Within LDA+U, SrCaZr2O6 [P4/mmm] (remark: doubtful) is found to have a hole effective mass (harmonic mean over directions) of 1.253 m_0.
Measurements on TiO2 (anatase, I41/amd) find an electron mass of 1 m_e (smallest effective mass, slightly oxygen-deficient). Within LDA+U, TiO₂ [P3₂21, trigonal] is found to have a me* of 1.39 m_0.
CrTiCN [R3m, rhombohedral] was studied in PET-OMat-S (machine-learned potential) (remark: not the ground state), where its Voigt–Reuss–Hill shear modulus equals 103.3 GPa, its aggregate Young's modulus Y (VRH) equals 267.2 GPa, its elastic tensor component C11 equals 373.1 GPa, its elastic tensor component C12 equals 146.0 GPa, its elastic tensor component C13 equals 123.4 GPa and its elastic tensor component C33 equals 401.2 GPa.
Within PET-MAD-S 1.6 (machine-learned potential), Li₂Mg₂CS [P4mm, tetragonal] is found to have an E_f of -0.43 eV atom⁻¹.
Y₃InN₄ [I4/mmm, tetragonal] was studied in r2SCAN, where its atomic volume equals 14.2 A^3/atom.
Within PBE, InGaAl2O6 [R3] (+3% uniaxial strain along [11-20], other dimensions held) (remark: doubtful) is found to have a hole effective mass (harmonic mean over directions) of 1.701 m_0.
As measured, WSSe (alloy, P63/mmc) has an optical gap of 1.77 eV (1 layer, micro-photoluminescence peak). Within PBE+D3(BJ), WSSe [Imm2, orthorhombic] is found to have a theoretical Eg (direct) of 1.373 eV.
Within rev-vdW-DF2, PbZnNCl [P3m1, trigonal] ((0001) in-plane biaxial strain of +1.5%) is found to have a hole effective mass (harmonic mean over directions) of 1.200 m_0, an E(ε) − E(0) of 2.098 meV atom⁻¹ and an average in-plane stress (tensile positive) of 1.219 GPa.
Within PBEsol, SrTiN2 [P4/nmm] is found to have a frequency of the lowest Γ-point optical mode (negative values denote imaginary frequencies) of 112.0 cm-1.
Within HSE06, Co5MnO12 [C2/m] is found to have a net magnetization of 0.44 μ_B/atom.
Within MACE-MPA-0 (machine-learned potential), NbMo₃ [R-3m, rhombohedral] is found to have an E_f of -0.07 eV atom⁻¹.
Ru3NiSi4 [Pm] (-3.6% biaxial strain in the (100) plane, other dimensions held) was studied in LDA, where its N(E) within ~0.2 eV of EF equals 0.359 states/eV per atom.
Within LDA, Ag5AuIn2 [C222] (+1.6% uniaxial strain along [010]) is found to have an atomic volume of 17.2 A^3/atom.
As measured, unstrained NiTe2 (CdI2 type, P-3m1) has a density of 7.73 g/cm³. As measured, unstrained NiTe2 (P-3m1) has a = 3.855, c = 5.267 Å (295 K, powder X-ray diffraction). Within PBE+D3(BJ), 1T-NiTe₂ ((0001) in-plane biaxial strain of -2%) is found to have a unit cell dimension a of 3.763 angstrom, a c-axis lattice parameter of 5.228 angstrom, a crystal density of 8.131 g cm⁻³, a mean distance to the closest neighbouring atom of 2.556 angstrom, a distance from tellurium to the closest atom in its first coordination shell of 2.556 angstrom and a maximum first-shell bond length around tellurium of 2.556 angstrom.
Mn3Co2RuGe6 [Cmmm] was studied in PBEsol, where its maximum local spin moment equals 1.757 Bohr magnetons.
Within PBEsol, Mg₃ZnO₄ [Pm-3m, cubic] (shear strain of +1.5% between the [001] and [110] directions) (remark: without LO-TO splitting) is found to have a highest phonon wavenumber at q = 0 (without LO–TO splitting) of 517 cm-1.
A free-standing 2D crystal of InAl₂GaSe₆ was studied in PBE, where its theoretical Eg (direct) equals 0.580 eV.
Ga₄AlN₅ [I-4m2, tetragonal] ((100) in-plane biaxial strain of +0.75%) was studied in PBEsol, where its me* equals 0.18 m_0.
Within PBE, SnSiO4 [C2] (+1.2% biaxial strain in the (010) plane) is found to have a unit cell dimension a of 9.253 angstrom, a b lattice parameter of 5.239 angstrom, a c-axis lattice parameter of 9.285 angstrom, a crystal density of 3.112 g cm⁻³, a mean distance to the closest neighbouring atom of 1.770 angstrom and a distance from silicon to the closest atom in its first coordination shell of 1.631 angstrom.
Within rev-vdW-DF2, W₄SSe₇ [P3m1, trigonal] is found to have a unit cell dimension a of 3.285 angstrom, a c-axis lattice parameter of 26.02 angstrom, a crystal density of 9.016 g cm⁻³, a mean distance to the closest neighbouring atom of 2.525 angstrom, a distance from selenium to the closest atom in its first coordination shell of 2.542 angstrom and a maximum first-shell bond length around selenium of 2.550 angstrom.
Within PBE, HfTiSi4 [Amm2] (-1.5% uniaxial strain along [001]) is found to have a unit cell dimension a of 3.630 angstrom, a b lattice parameter of 3.632 angstrom, a c-axis lattice parameter of 13.95 angstrom, a crystal density of 6.116 g cm⁻³, a mean distance to the closest neighbouring atom of 2.545 angstrom and a distance from hafnium to the closest atom in its first coordination shell of 2.682 angstrom.
When NaLuS2 (R-3m) is measured, the volume is 21.49 Å³/atom (293 K, diffraction). Within PBEsol+D3, NaLuS₂ [R-3m, rhombohedral] is found to have an atomic volume of 20.6 A^3/atom.
Within r2SCAN, K₃GaF₆ [Fm-3m, cubic] is found to have a theoretical Eg of 6.82 eV.
Within PBEsol, Co₂AgCu₂ [C2/m, monoclinic] (ε_[001] = -2%, uniaxial) is found to have a unit cell dimension a of 7.926 angstrom, a b lattice parameter of 3.588 angstrom, a c-axis lattice parameter of 5.726 angstrom, a crystal density of 9.699 g cm⁻³, a mean distance to the closest neighbouring atom of 2.508 angstrom and a distance from cobalt to the closest atom in its first coordination shell of 2.477 angstrom.
1T-HfSe₂ was studied in PET-OMAD-S+D3(BJ) (machine-learned potential), where its Voigt–Reuss–Hill shear modulus equals 32.70 GPa, its aggregate Young's modulus Y (VRH) equals 78.38 GPa, its elastic tensor component C11 equals 109.7 GPa, its elastic tensor component C12 equals 22.42 GPa, its elastic tensor component C13 equals 16.09 GPa and its elastic tensor component C33 equals 71.19 GPa.
Within PBE, CuZr [Cm] (-3% biaxial strain in the (010) plane) is found to have a maximum first-shell bond length around copper of 3.172 angstrom and a relative change in the (010) interplanar spacing of 3.070 %.
Hf₂TiNbN₄ [Pmmm, orthorhombic] (biaxially strained by +2% in the (100) plane, cell otherwise fixed) was studied in PW91, where its N(E) within ~0.2 eV of EF equals 0.416 states/eV per atom.
Within rVV10, WSe₂ [P6₃/mmc, hexagonal] (using the WS₂ cell parameters) is found to have a frequency of the lowest Γ-point optical mode (negative values denote imaginary frequencies) of 37.85 cm-1.
Within PBEsol, Li₃Ni₃AgO₈ [R-3m, rhombohedral] (at p = 15 GPa) is found to have a (V − V0)/V0 of -11.38 %.
Within RPBE, ZrGa2-type TiAl₂ (using the MoAl₂ cell parameters) is found to have a N(E) within ~0.2 eV of EF of 0.539 states/eV per atom.
Within PBE+D3(BJ), CdHgBr₂I₂ [P-4m2, tetragonal] (remark: doubtful) is found to have an average electronic part of the relative permittivity of 5.024.
Within r2SCAN, Ba3NAs [Pm-3m] (-0.5% uniaxial strain along [111]) is found to have an E(ε) − E(0) of 0.200 meV atom⁻¹ and a uniaxial tensile stress (negative in compression) of -0.306 GPa.